r2SCAN meta-GGA predicts that Sn₂Si₅ [C2/m, #12] has a length of lattice vector a of 7.061 Å, a b of 4.077 Å and a length of lattice vector c of 23.49 Å.
PET-OMat-S (machine-learned potential) predicts that Y₂MnSe₂S₂ [Imma, #74] has a polycrystalline transverse sound velocity of 2.323 km/s and an elastic Debye temperature θD of 261.8 K.
AM05 predicts that the (11-20) surface of MgZn2SSe2 [P3m1] (4.0 Å film) has a conduction band minimum below the vacuum level of 2.79 eV.
PET-OMat-S (machine-learned potential) predicts that a (1 0 0) slab of TbRh₂B₂C [I4/mmm, #139] (7.5 Å film) has a surface energy σ of 1.70 J/m^2.
DFT (PBEsol) predicts that the (100) surface of Cs2VF4 [I4/mmm] (6.3 Å film) (remark: not the ground state) has a work function Φ of 1.40 eV.
GW (G₀W₀@r²SCAN) gives a Te_Si center in C40 chromium disilicide (1 in 18) (remark: doubtful) a calculated energy gap between occupied and unoccupied states of 0.121 eV.
r2SCAN meta-GGA gives a (11-20) slab of InGaF₆ [R-3, #148] (10.3 Å film) a surface energy σ of 0.85 J/m^2.
r2SCAN meta-GGA gives a Hg_Ga center in In₃Ga₂Te₅ [C2/m, #12] (1 in 6) a density of states N(E) averaged over approximately EF ± 0.4 eV of 0.370 states/eV per atom.
DD-r²SCANH predicts that KPbP [P63mc] has a calculated widest band gap in the vicinity of the Fermi level of 1.053 eV and a calculated energy gap between occupied and unoccupied states of 1.053 eV.
HSE06 hybrid DFT gives MgV₄O₁₀ [P-1, #2] a calculated energy gap between occupied and unoccupied states of 2.554 eV and a maximum spin magnetic moment on a single atom of 0.993 μB.
DFT (PBEsol) predicts that Ga substituting for Ge in La10Ge3As3 [P-62m] (1 in 6) has a ΔE_sub of 0.88 eV.
r2SCAN meta-GGA predicts that a neutral Heᵢ center in Cr₂AgS₄ [I4₁/amd, #141] (28-atom cell) (remark: doubtful: the cell, or its vacuum, may be too small for this result) has a density of states N(E) averaged over approximately EF ± 0.4 eV of 0.260 states/eV per atom, a spin polarisation near the Fermi level of 76.21 % and a total spin moment per cell of 22 μB.
HSE06 hybrid DFT gives the (010) surface of BaMgO2 [Pnma] (5.2 Å film) a calculated Eg (direct) of 3.136 eV.
DFT (PBEsol) predicts that an In_Zr center (15-fold site) in Mn5Si3-type Zr₅Si₃ (1 in 20) has a density of states N(E) averaged over approximately EF ± 0.4 eV of 0.555 states/eV per atom.
DFT (PBEsol) gives a Sn_Bi center in Sr₄BiP₂ [I-42d, #122] (25% Sn) a density of states N(E) averaged over approximately EF ± 0.4 eV of 0.654 states/eV per atom.
r2SCAN meta-GGA predicts that a neutral V_Pt center in Mg₈ScPt₆ [R-3, #148] (30-atom cell) has a mean radial displacement of the defect's first coordination shell (positive outward) of 0.042 Å and a largest host-atom relaxation distance of 0.226 Å.
vdW-DF3-opt1 gives a (11-20) slab of Hf₂GaN [R3m, #160] (9.5 Å film) (remark: doubtful: it includes the strain energy of another functional's geometry) a surface energy σ of 2.15 J/m^2.
DFT-LDA gives Sn substituting for In (site 3 of 5) in In5P2Sb3 [Cm] (1 in 15) (remark: doubtful) a total spin moment per cell of 0.000 μB and a maximum spin magnetic moment on a single atom of 0.000 μB.
r2SCAN meta-GGA gives a Fe_Ir center (site 2 of 2) in TiCrIr₆ [P-6m2, #187] (1 in 18) a density of states N(E) averaged over approximately EF ± 0.4 eV of 0.655 states/eV per atom, a spin polarisation near the Fermi level of 13.90 %, a total spin moment per cell of 5.365 μB and a maximum spin magnetic moment on a single atom of 3.058 μB.
HISS predicts that molybdenum ditelluride [P-6m2, #187] has a calculated Eg (direct) of 1.437 eV. When MoTe2 (P63/mmc) is measured, the smallest direct gap is 1.03 eV (room-temperature photoluminescence).
optB88-vdW predicts that Sr₅Pb₃F [Fmmm, #69] has a density of states N(E) averaged over approximately EF ± 0.4 eV of 0.595 states/eV per atom.
PBEsol+DMFT gives a Ge_Si center (site 3 of 7) in MoSi₇C₈ [P3m1, #156] (14.3% Ge) a largest screened d-shell local moment in the paramagnetic phase of 0.124 μB and a max. instantaneous d moment of 1.745 μB.
r²SCAN+D3(BJ) gives an I_S center (site 1 of 2) in TaS₂H [R3m, #160] (1 in 14) a length of lattice vector a of 3.334 Å, a length of lattice vector c of 19.52 Å, an average bond length at the dopant site (6 nearest neighbors) of 2.852 Å and a ΔV_atom/V_atom of 4.326 %.
mBEEF gives a neutral V_Rh center (4-fold site) in MgRh₆Si₄ [P-6m2, #187] (33-atom cell, from the pure elements) (remark: doubtful: it includes the strain energy of another functional's geometry) an E_form of 2.09 eV.